Task: estimate the PET-MAD-S 1.6 (machine-learned potential) result for cubic ordered Cd0.75Hg0.25Se in P-43m.
Answer: lowest Γ-point phonon frequency excluding acoustic modes (imaginary reported as negative) 24.21 cm-1

Q: What does r2SCAN+D3(BJ) give for cubic KSrIn3P4 in P-43m?
A: The E_form is -0.2 eV atom⁻¹.

Q: What does PBE+U give for NiTi2As2O10 in P21/c?
A: The net magnetization is 0.1 μB per atom.

Q: What does PET-OMat-S (machine-learned potential) give for purple plague (AuAl2) in Fm-3m (at 6 GPa)?
A: The cell volume per atom is 18 Å3/atom.
Measurements on AuAl2 (Fm-3m) at ambient pressure find a volume of 18.00 Å³/atom (diffraction).

Q: What does r2SCAN meta-GGA give for Ti4Co7Ge6 in Im-3m (+2% uniaxial strain along [111]) (remark: doubtful)?
A: The electronic density of states near the Fermi level (within about 0.4 eV) is 0.554 states/eV per atom.

Task: estimate the DFT (PBEsol) result for orthorhombic IrNiSi2 in Pmm2.
Answer: lattice parameter along the a axis 2.906 angstrom, lattice constant b 3.470 angstrom, c lattice constant 4.933 angstrom, density 10.25 g/cc, average distance from each atom to its closest neighbor 2.358 angstrom and distance from nickel to the closest atom in its first coordination shell 2.298 angstrom

Task: estimate the DFT (PBE) result for hexagonal MoP in P-6m2.
Answer: lattice parameter along the a axis 3.241 angstrom, c lattice constant 3.194 angstrom, density 7.251 g/cc, average distance from each atom to its closest neighbor 2.460 angstrom, distance from molybdenum to the closest atom in its first coordination shell 2.460 angstrom and longest center-to-vertex distance in the Mo coordination polyhedron 2.460 angstrom
In the lab, it shows a = 3.23, c = 3.2 Å (WC type) and a density of 7.34 g/cm³ (hexagonal, 298 K).

Task: estimate the DFT (PBEsol) result for orthorhombic TiGe2O6 in C222.
Answer: E_form -2.1 eV atom⁻¹

Task: estimate the DFT (PBEsol) result for Ti2RuFeO6 in R3 (-2.25% uniaxial strain along [11-20]).
Answer: cell volume per atom 10 Å3/atom

Task: estimate the DFT (PBEsol) result for trigonal HfMo5CN5 in P3m1.
Answer: electronic density of states near the Fermi level (within about 0.4 eV) 0.414 states/eV per atom

Q: What does AM05 give for cubic perovskite PbTiO3?
A: The cell volume per atom is 12 Å3/atom.
Experiment gives PbTiO3 (P4mm) a volume of 12.68 Å³/atom (298 K, diffraction).

Task: estimate the DFT-LDA result for monoclinic Ga2Al2N3Sb in Pm (-2.25% (001) biaxial strain).
Answer: cell volume per atom 14 Å3/atom

Task: estimate the DFT-LDA result for rhombohedral RuCoSi4 in R-3m (P = 6 GPa).
Answer: calculated bandgap 0.0 eV

Q: What does r2SCAN meta-GGA give for rhombohedral ordered PdSe0.75S1.25 in R3 (+1% (10-10) biaxial strain)?
A: The c lattice constant is 10.53 angstrom, the density is 6.137 g/cc, the average distance from each atom to its closest neighbor is 2.270 angstrom, the distance from sulfur to the closest atom in its first coordination shell is 2.024 angstrom, the longest center-to-vertex distance in the S coordination polyhedron is 2.560 angstrom and the lattice strain Δd/d_0 of the (10-10) planes is -1.381 %.

Task: estimate the PET-OMat-S (machine-learned potential) result for orthorhombic Pb4CGe3 in Amm2.
Answer: VRH shear modulus G 15.55 GPa, Hill-averaged Young's modulus 41.52 GPa, ν_H 0.335, longitudinal sound velocity v_l (polycrystalline) 2.909 km/s, transverse wave speed c_T in a polycrystalline solid 1.451 km/s and Debye characteristic temperature from elastic data 156.4 K

Q: What does r2SCAN meta-GGA give for cubic ZrO2 in Fm-3m?
A: The cell volume per atom is 11 Å3/atom.
As measured, it has a volume of 10.99 Å³/atom (diffraction).